First-principles data

According to vdW-DF-C09, Ba₂PbTiO₆ (barium lead titanium oxide) in Fm3̄m has a hole mass (harmonic mean over directions) of 1.203 m_e. According to HSE06 hybrid DFT, vacancy-ordered double perovskite Cs₂TeBr₆ in Fm3̄m (+1.5% strain along the [001] axis, no transverse cell relaxation) (remark: doubtful) has a hole mass (harmonic mean over directions) of 1.853 m_e. At the DFT (PBEsol) level, a 2D sheet of WMo₂S₆ (tungsten molybdenum sulfide) (+3% equibiaxial in-plane strain) shows a hole mass (harmonic mean over directions) of 2.326 m_e, an energy relative to the unstrained cell of 26.64 meV/atom and a mean in-plane stress, positive in tension of 4.721 N/m. According to DFT (PBEsol), Sr2TeSeV4O16 in C2/m (at 4.5 GPa) has a hole mass (harmonic mean over directions) of 1.965 m_e. According to HLE16, Ba2Pd2SeS3 in P-1 (remark: doubtful) has a hole mass (harmonic mean over directions) of 2.207 m_e. At the DFT (PBEsol) level, Cs₂NaLi₂Br₅ (cesium sodium lithium bromide) in P1 (uniaxial [100] strain of -1.5%) shows a hole mass (harmonic mean over directions) of 1.782 m_e, an energy relative to the unstrained cell of 0.356 meV/atom and a uniaxial stress, positive in tension of -0.226 GPa. According to PBEsol+D3(BJ), Cu2InAlS2Se2 in P1 (at 6 GPa) has a hole mass (harmonic mean over directions) of 0.419 m_e. At the r2SCAN meta-GGA level, Rb₂Ag₂HfSe₄ (rubidium silver hafnium selenide) in C222 shows a hole mass (harmonic mean over directions) of 0.766 m_e, a shear modulus (Hill average) of 11.22 GPa, a Young's modulus (Hill average) of 28.96 GPa, a Poisson's ratio (Hill average) of 0.290 and a longitudinal speed of sound in a polycrystal of 2.661 km/s. At the DFT (PBEsol) level, Na₂AuGaF₆ (sodium gold gallium fluoride) in C2/m (under biaxial strain of -0.5% in the (100) plane) (remark: doubtful) shows a hole mass (harmonic mean over directions) of 4.720 m_e. According to N12, CaLa2GeO6 in R-3 has a hole mass (harmonic mean over directions) of 1.453 m_e. At the mBJ level, La₂Y₃LuO₉ (lanthanum yttrium lutetium oxide) in P3m1 (remark: doubtful) shows a hole mass (harmonic mean over directions) of 2.181 m_e. According to DFT-LDA, 3R-MoSe₂ in R3m (uniaxial [0001] strain of -2%) has a hole mass (harmonic mean over directions) of 0.935 m_e. In the lab, MoSe2 (P63/mmc) shows a hole mass of 0.6 m_e (monolayer, 80 K, micro-ARPES). At the TASK level, LT-TiPtGe (under biaxial strain of -1.2% in the (110) plane) shows a hole mass (harmonic mean over directions) of 0.610 m_e. At the r2SCAN meta-GGA level, Zn2CdO3 in Cmc21 shows a hole mass (harmonic mean over directions) of 0.389 m_e. According to MGGAC, BaSiCl6 in Fm-3m (remark: doubtful) has a hole mass (harmonic mean over directions) of 3.232 m_e. According to r²SCAN+D3(BJ), C₃H₅NTe₂ in P1̄ (at p = 2 GPa) has a hole mass (harmonic mean over directions) of 1.262 m_e.